First-principles data

According to r2SCAN+rVV10, rhombohedral Bi5As3Te3 (R3m, no. 160) has an energy of formation of -0.1 eV/atom. At the r2SCAN+rVV10 level, Sn2P2S6 (Cmc21) shows an energy of formation of -0.4 eV/atom. According to r2SCAN+rVV10, tetragonal MgMn2Sb2 (P4_2/nmc, no. 137) has an energy of formation of -0.2 eV/atom. At the PBE level, orthorhombic Ti3Co (Cmcm, no. 63) shows an energy of formation of -0.2 eV/atom. At the PBE level, orthorhombic CrCoB2 (Pmmn, no. 59) shows an energy of formation of -0.5 eV/atom. At the r2SCAN+U+rVV10 level, monoclinic Cs3Mn2F9 (Cm, no. 8) shows an energy of formation of -3.0 eV/atom. According to r2SCANh, orthorhombic Sr2NbO3N (Aem2, no. 39) has an energy of formation of -2.7 eV/atom. At the r2SCAN level, 1201-type TlSr2CoO5 (P4/mmm) shows an energy of formation of -2.0 eV/atom. At the r2SCAN level, tetragonal MnFeScO4 (P4_122, no. 91) shows an energy of formation of -2.5 eV/atom. According to r2SCAN+rVV10, tetragonal caesium telluride (Cs2Te) (P4_2/mnm, no. 136) has an energy of formation of -1.1 eV/atom. When Cs2Te (Pnma) is measured, the formation enthalpy is -363 kJ/mol (at 298.15 K, by solution calorimetry). At the r2SCAN level, Li6YSb3 (Immm) shows an energy of formation of -0.8 eV/atom. At the r2SCAN+rVV10 level, NH4VCl3 (C2221) shows an energy of formation of -1.0 eV/atom. According to r2SCAN+U, monoclinic AgMn3O6 (C2/m, no. 12) has an energy of formation of -1.6 eV/atom. At the r2SCAN level, orthorhombic Pd6PtZn2Tl (Cmmm, no. 65) shows an energy of formation of -0.3 eV/atom. According to r2SCAN, Rb4NiO2I3 (P-1) has an energy of formation of -1.5 eV/atom. At the r2SCAN+rVV10 level, tetragonal RbK4Cl5 (I4/m, no. 87) shows an energy of formation of -2.2 eV/atom. At the r2SCAN+rVV10 level, RbTaReO6 (Cm) shows an energy of formation of -2.4 eV/atom. According to r2SCAN+U, MoO(P2O7) (P1) has an energy of formation of -2.2 eV/atom. At the r2SCAN level, trigonal BaBeSiO4 (P31c, no. 159) shows an energy of formation of -3.2 eV/atom. At the r2SCAN+rVV10 level, Li2LuYTe4 (P-3m1) shows an energy of formation of -1.5 eV/atom. At the r2SCAN+U+rVV10 level, spessartine garnet Mn3Al2Si3O12 shows an energy of formation of -2.9 eV/atom. Experimentally, Mn3Al2Si3O12 (Ia-3d) has a formation enthalpy of -5686.9 kJ/mol (spessartine, 298 K). According to PBE, tetragonal Cr5MnAs2 (P-4m2, no. 115) has an energy of formation of 0.0 eV/atom. According to r2SCAN+rVV10, monoclinic RbY2CuS6 (C2/m, no. 12) has an energy of formation of -1.5 eV/atom. At the HSEsol level, K3HgCd2Sb3 (P-62m) shows an energy of formation of -0.4 eV/atom.